First-principles data

We ran PBEsol on HfMoN2 [P-6m2] and found that its average volume per atom is 11 Å3/atom.
Experimentally, Ni3Mn (Pm-3m) has a volume of 11.60 Å³/atom (diffraction). When L12 Ni3Mn [Pm-3m] is calculated with TPSS, the average volume per atom is 11 Å3/atom.
We ran PBEsol on spinel LiTi2O4 [Fd-3m] (+4.5% biaxial strain in the (001) plane, other dimensions held) and found that its electronic density of states near the Fermi level (within about 0.4 eV) is 0.355 states/eV per atom, its strain energy is 37.33 meV/atom and its mean in-plane stress σ∥ (positive = tensile) is 11.51 GPa.
We ran RPBE+D3 on ordered Mg0.2Hg0.8S [I-4] and found that its calculated band gap is 0.4 eV.
When Fe3Pt2Ni3 [P4mm] is calculated with LDA, the density is 13.06 g cm⁻³, the average distance from each atom to its closest neighbor is 2.509 Å, the cell parameter a is 3.583 Å, the length of lattice vector c is 7.265 Å and the mean Fe-site bond distance (CN = 12) is 2.557 Å.
When ordered CdSe0.25Te0.75 [P-4m2] is calculated with rVV10 (remark: doubtful: it includes the strain energy of another functional's geometry), the formation enthalpy is -0.4 eV per atom.
We ran PBE on zinc indium aluminum oxide (Zn2InAl3O8) [Cm] (under biaxial strain of -4.5% in the (010) plane) (remark: doubtful) and found that its hole effective mass (harmonic mean over directions) is 1.932 m0.
When NaSi2N3 [Cmc21] (strained +1.12% in shear between [100] and [001]) is calculated with LDA, the strain energy is 0.381 meV/atom and the shear component of the stress tensor is 1.042 GPa.
When ordered Sn0.5Si0.5 [P21] is calculated with LDA, the electronic density of states near the Fermi level (within about 0.4 eV) is 0.173 states/eV per atom.
We ran PBE on a 2D sheet of ordered AlSe0.5S0.5 (remark: without LO-TO splitting) and found that its highest-frequency Γ mode without LO–TO splitting is 465 1/cm.
When In8P3As2Sb3 [Pm] (under biaxial strain of +3% in the (100) plane) is calculated with SevenNet-0 (machine-learned potential), the average volume per atom is 32 Å3/atom.
We ran HSE06@PBE on sodium platinum hydride (Na2PtH6) [Fm-3m] (+3% biaxial strain in (001), no Poisson relaxation) and found that its calculated band gap is 4.5 eV.
When copper indium selenide (CuInSe2) [P-4m2] (under biaxial strain of +1% in the (001) plane) is calculated with WC, the strain energy is 0.798 meV/atom and the mean in-plane stress σ∥ (positive = tensile) is 0.597 GPa.
We ran PBE+U on thallium chromium molybdenum oxide (TlCrMo2O8) [P-3m1] and found that its net spin moment is 0.2 μB per atom.
When CdHfO3 [Pm-3m] is calculated with PBEsol (remark: doubtful), the electronic density of states near the Fermi level (within about 0.2 eV) is 0.067 states/eV per atom.
We ran LDA on Cu3Au-type VPt3 and found that its bulk modulus is 294 GPa.
We ran MACE-MPA-0 (machine-learned potential) on PbSn3O8 [Cmmm] and found that its average volume per atom is 13 Å3/atom.
We ran GFN1-xTB (tight binding) on NbMo3S7Se [Pm] (+1.5% biaxial strain in the (001) plane) (remark: doubtful: it relaxed to a cell whose proportions differ from the given one's by over 8%) and found that its electronic density of states near the Fermi level (within about 0.4 eV) is 0.429 states/eV per atom, its strain energy is 4.358 meV/atom and its mean in-plane stress σ∥ (positive = tensile) is 2.389 GPa.
We ran PET-OMAD-S (machine-learned potential) on ordered Ge0.75Si0.25 [R3m] (under biaxial strain of -1% in the (10-10) plane) (remark: without LO-TO splitting) and found that its highest-frequency Γ mode without LO–TO splitting is 393 1/cm.
We ran LDA (VWN) on PbCdSSe [R3m] (+3% biaxial strain in (0001), no Poisson relaxation) and found that its calculated Eg^dir is 0.918 eV.
In the lab, unstrained SrTiO3 (isometric, Pm-3m) shows a density of 5.13 g/cm³ (single crystal). We ran PBEsol on SrTiO3 [Amm2] (-0.8% uniaxial strain along [100]) and found that its cell parameter a is 3.861 Å, its unit-cell parameter b is 5.526 Å, its length of lattice vector c is 5.533 Å, its density is 5.161 g cm⁻³, its average distance from each atom to its closest neighbor is 2.061 Å and its strain averaged over the two transverse directions is 0.255 %.
We ran EAM (force field) on intermetallic CoPt [Pmma] (remark: without LO-TO splitting) and found that its highest-frequency Γ mode without LO–TO splitting is 258 1/cm.
When a sheet of TaS2 (-1.2% biaxial strain in its plane) is calculated with PBE, the calculated band gap is 0.0 eV.
When cesium manganese tin oxide (CsMnSn3O8) [Pc] is calculated with PBE+U, the formation enthalpy is -2.1 eV per atom.